How well do first-principles methods describe Tl2Hg3Se4 (C2/c)?

Volume. Calculations give 29.32 Å³/atom with r2SCANh, 33.35 Å³/atom with BEEF-vdW, 31.76 Å³/atom with DFT-PBE, 25.62 Å³/atom with DFT (LDA), 30.61 Å³/atom with PBE0, 29.16 Å³/atom with optB88-vdW, 29.38 Å³/atom with r2SCAN0, 30.85 Å³/atom with hybrid DFT (HSE06), 27.12 Å³/atom with DFT-PBEsol, 27.86 Å³/atom with MS2, 29.01 Å³/atom with SCAN, 27.17 Å³/atom with vdW-DF-cx, 29.29 Å³/atom with DFT (r2SCAN) and 34.45 Å³/atom with vdW-DF2. Experiment gives 27.26 Å³/atom (293 K, diffraction).

Band gap. Calculations give 1.33 eV with r2SCAN+rVV10, corrected for spin-orbit coupling, 2.09 eV with QSGW, on the r2SCAN+rVV10 structure, 1.96 eV with QSGW with the vertex, on the r2SCAN+rVV10 structure, 2.67 eV with PBE0, 1.62 eV with LAK, on the r2SCAN+rVV10 structure, 1.24 eV with DFT-PBE, 1.80 eV with hybrid DFT (HSE06), 2.02 eV with HSE06, corrected for spin-orbit coupling, 0.94 eV with optB88-vdW, 0.81 eV with rVV10, 0.74 eV with DFT (LDA), 0.86 eV with vdW-DF-cx, 0.86 eV with DFT-PBEsol and 1.49 eV with DFT (r2SCAN). Experiment gives 1.57 eV (optical gap, at an unstated temperature).